orthorhombic PbTi2O5 (No. 62) (spin-unpolarized) was studied in r²SCANh, where its volume equals 13.0 Å³ per atom.
Within derived from HSE06, and from the study of doping limits (r²SCAN, against HSE06's band edges), triclinic Li2MgGa4Te8 (No. 1) is found to have a span between the two doping limits of 0.56 eV.
Within DFT-r2SCAN, monoclinic Tb2Sc2SnSiO (No. 12) is found to have a formation energy of -1.55 eV per atom.
a (201)-oriented monoclinic Pt3InSn5 surface (No. 12) was studied in DFT-r2SCAN, where its surface energy equals 0.71 J/m².
Within r²SCAN with the RPA's correction, tetragonal TaNiPd2 (No. 139) is found to have a mean energy of a set of vacancies with the RPA's correction of 2.13 eV.
triclinic Ca4Be3(SeO4)F12 (No. 1) was studied in a hybrid's calculation of manganese's light (HSE06 ΔSCF on r²SCAN+U's structure, scaled to measurement), where its energy of Mn²⁺'s emission equals 2.38 eV.
CaY2Sb3 (Immm) was studied in DFT-r2SCAN, where its bulk modulus equals 54 GPa.
Within DFT-r2SCAN, wurtzite LiF is found to have a shear modulus of 22 GPa and a Young's modulus of 58 GPa. In experiments on LiF (Fm-3m), the shear modulus is 48.5 GPa and the Young's modulus is 110 GPa.
Within a search for surface states (r²SCAN), BaSi2O5 (Pnma) is found to have a theoretical reach of filled surface states into the gap of 0.18 eV.
perovskite CsCaH3 (Pm-3m) was studied in r²SCAN+rVV10, where its theoretical least direct gap equals 3.57 eV.
Ag4Zn7Al4GeTe16 (P-4) was studied in DFT-HSE06, where its magnetic moment equals 0.00 μB per atom.
Within DFT-HSE06, chalcopyrite MgGeP2 is found to have a theoretical least direct gap of 2.11 eV and a theoretical band gap with spin-orbit coupling of 2.10 eV. Experimentally, MgGeP2 (sphalerite, F-43m) has a band gap of 2.0 eV.